Computed values

[HSE12s] 2H-BaNiO3 in P63/mmc, +0.75% biaxial strain in the (10-10) plane: computed Eg = 3.50 eV
[revM11] K3AuO2 in Ibam: computed minimum direct band gap = 8.327 eV
[r2SCAN] IrPdCuGa in F-43m, (001) biaxial strain, ε = -1%: density = 13.39 g cm⁻³, mean NN distance = 2.591 Å, min. Cu–1NN distance = 2.591 Å, longest Cu–X distance (X = first-shell neighbor) = 2.591 Å, perpendicular strain ε⊥ along the (001) normal = 1.503 %
[r2SCAN-L] BaSr2SnO in P4/mmm: V/N = 29.1 Å^3/atom
[r2SCAN] FeB-type TiSi in Pnma: a = 6.509 Å, b-axis length = 3.634 Å, lattice parameter c = 4.992 Å, density = 4.273 g cm⁻³, mean NN distance = 2.477 Å; vs expt.: a = 6.55, b = 3.64, c = 4.99 Å (published cell of synthetic TiSi, on the paper's own axes), density = 4.21 g/cm³ (X-ray)
[r2SCAN] L21 NbFe2Al, +2% (110) biaxial strain, out-of-plane dimension fixed: ΔE vs. the undeformed cell = 15.96 meV/atom, average in-plane stress (σxx + σyy)/2 (tensile > 0) = 10.01 GPa
[r2SCAN] Sc2GeTe in R3m (remark: doubtful): resistivity ρ at 300 K = 41.5 μΩ cm
[PBEsol] Ga4BAs5 in I-4: transverse acoustic velocity vT in polycrystalline form = 3.115 km/s, θD^el = 375.5 K